{"formula": "GaAl2Sb3", "sg": "I-4m2", "xc": "DFT (PBE)", "transverse speed of sound in a polycrystal [km/s]": 2.578, "elastic Debye temperature [K]": 272.4}
{"formula": "Co4SiGe", "sg": "P-6m2", "xc": "DFT (PBE)", "lattice constant a [Å]": 3.944, "lattice constant c [Å]": 4.953, "density [g/cm³]": 8.374, "mean distance to the nearest neighbour [Å]": 2.327}
{"formula": "K2CdSe2O6", "sg": "R-3m", "case": "(0001) biaxial strain, ε = -1%", "xc": "DFT (PBE)", "lowest optical phonon at the zone centre (negative if imaginary) [cm⁻¹]": -50.68, "mean electronic relative permittivity": 3.158, "long-wavelength refractive index (mean over directions)": 1.777, "birefringence (extraordinary less ordinary index)": -0.211}
{"formula": "cubic perovskite barium metatitanate", "case": "-1.5% uniaxial strain parallel to [111]", "xc": "DFT (PBEsol)", "volume [Å³/atom]": 12.4, "lab value": "unstrained BaTiO3 (Pm-3m): volume = 13.61 Å³/atom (diffraction)"}